DFT results

1. tetragonal HfSi₃C₄ (P4̄m2): HSE cell volume per atom 11.6 Å³ per atom
2. trigonal SnPb₂STe₂ (P3m1), biaxially strained by -1.6% in the (0001) plane: PET-OMat-S (machine-learned potential) cell volume per atom 31.4 Å³ per atom
3. Mn2AlB2 MAB phase (Cmmm): PET-OMat-S (machine-learned potential) cell volume per atom 9.0 Å³ per atom [observed: volume 9.35 Å³/atom (diffraction)]
4. CaO2 (C2/c): AM05 cell volume per atom 12.3 Å³ per atom
5. monoclinic CdGe₂Br₆ (C2/m): SCAN+rVV10 cell volume per atom 29.1 Å³ per atom
6. rhombohedral WLa₆O₁₂ (R3̄): r²SCAN+rVV10 cell volume per atom 15.9 Å³ per atom
7. monoclinic palladium diphosphide (C2/c): r²SCAN cell volume per atom 16.8 Å³ per atom
8. monoclinic Si₃C₂Ge (Cm): GGA-PBEsol cell volume per atom 13.7 Å³ per atom
9. monoclinic Zn₂Sn₂Se₃Te (Cm): HSEsol cell volume per atom 27.3 Å³ per atom
10. Cs5HBr2F2 (C2/m): r²SCAN-L cell volume per atom 35.3 Å³ per atom
11. body-centered cubic platinum: MEAM (force field) cell volume per atom 14.7 Å³ per atom [observed: Pt (Fm-3m): volume 15.08 Å³/atom (diffraction)]
12. famatinite-type Cu₃AsSe₄, +1.6% [001] uniaxial strain: PET-OMAD-S (machine-learned potential) cell volume per atom 21.0 Å³ per atom
13. LiCl (F-43m): SCAN+rVV10 cell volume per atom 19.8 Å³ per atom [observed: LiCl (Fm-3m): volume 17.00 Å³/atom (diffraction)]
14. tetragonal PdRhTa₂ (P4/mmm): HSE cell volume per atom 15.8 Å³ per atom
15. monoclinic BiSbTe₃ (P2/m), under 1.5 GPa: HSE06+D3(BJ) cell volume per atom 30.4 Å³ per atom
16. monoclinic Zr₄CO₃ (P2/m): r²SCAN cell volume per atom 12.3 Å³ per atom